Calculated properties

- trigonal Na3ClI2 in No. 164, +3% biaxial strain in the (0001) plane, other dimensions held: PBE+D3 energy relative to the unstrained cell 6.306 meV/atom, mean in-plane stress, positive in tension 1.165 GPa
- tetragonal PtS, +1.8% shear strain between [110] and [001]: DFT-LDA calculated smallest direct gap 0.383 eV [expt.: unstrained PtS (P42/mmc): optical gap 0.8 eV (300 K, direct)]
- MnSiS3, ultrathin sheet: rev-vdW-DF2 density of states within about 0.2 eV of the Fermi level 0.448 states/eV per atom, spin polarisation near the Fermi level -45.47 %, largest spin moment on one atom 2.401 μB
- orthorhombic In2Ga3P4As in No. 44, +0.8% biaxial strain in the (010) plane: GGA-PBE electron effective mass 0.05 m_e
- HfSnS2Se2, ultrathin sheet: HSE calculated band gap 0.52 eV
- monoclinic ordered Ga0.75Al0.25N in No. 6, -0.75% biaxial strain in the (001) plane: GFN1-xTB (tight binding) volume 12.7 Å³/atom
- tetragonal Ba2ZrPbO6 in No. 123, -1.2% biaxial strain in the (001) plane: HSE06@PBE calculated smallest direct gap 2.393 eV
- monoclinic Ga3Al4P2As5 in No. 8, -1% biaxial strain in the (010) plane: GGA-PBEsol lattice constant a 17.11 Å, lattice constant b 3.993 Å, lattice constant c 9.617 Å, density 4.108 g/cm³, mean distance to the nearest neighbour 2.398 Å, shortest distance from As to its first shell of neighbours 2.427 Å
- tetragonal Ca2CuO2Cl2 in No. 139, -1% biaxial strain in the (001) plane: PET-OMAD-S (machine-learned potential) volume 15.6 Å³/atom [expt.: unstrained Ca2CuO2Cl2 (I4/mmm): volume 15.99 Å³/atom (diffraction)]
- tetragonal ordered Ge0.2Si0.8C in No. 119, on the lattice of SnSi4C5: GGA-PBEsol calculated smallest direct gap 1.502 eV
- tetragonal KLaSn2O6 in No. 123: MACE-MPA-0 (machine-learned potential) volume 13.8 Å³/atom
- tetragonal Si3C in No. 115: WC density of states within about 0.2 eV of the Fermi level 0.120 states/eV per atom
- orthorhombic Cu5NiSn2 in No. 25, +2.4% uniaxial strain along [001]: DFT-LDA volume 13.3 Å³/atom
- monoclinic ordered Si0.5Ge2.5N4 in No. 6, +0.75% uniaxial strain along [001]: PET-OMat-S (machine-learned potential) energy relative to the unstrained cell 0.475 meV/atom, uniaxial stress, positive in tension 1.668 GPa
- trigonal GeSSe in No. 156: r2SCAN+D3(BJ) (remark: doubtful: the gap is so narrow that the bands may be inverted) hole mass (harmonic mean over directions) 0.500 m_e
- tetragonal ordered Si0.75Sn0.25 in No. 115, +0.8% biaxial strain in the (001) plane: GGA-PBEsol calculated smallest direct gap 0.396 eV
- monoclinic Mg3CuO4 in No. 10: GGA-PBE formation energy -2.10 eV/atom
- tetragonal ordered Zr0.5Hf0.5O2 in No. 119: HSE calculated smallest direct gap 5.905 eV
- AuAlSSe in Cc, on the lattice of AgAlSSe: revPBE calculated smallest direct gap 2.283 eV
- monoclinic AuAg3Sn4 in No. 10: r2SCAN+rVV10 (remark: doubtful: it includes the strain energy of another functional's geometry) formation energy 0.00 eV/atom
- tetragonal Ti2V2CN in No. 119: DFT-LDA density of states within about 0.2 eV of the Fermi level 0.591 states/eV per atom
- orthorhombic Cd2MgZnTe4 in No. 39: GGA-PBE formation energy -0.55 eV/atom
- VS2, ultrathin sheet, on the lattice of VSe2: DFT-LDA calculated band gap 0.00 eV
- trigonal In4Te2SeS in No. 156: SevenNet-0+D3(BJ) (machine-learned potential) lowest optical phonon at the zone centre (negative if imaginary) -39.99 cm⁻¹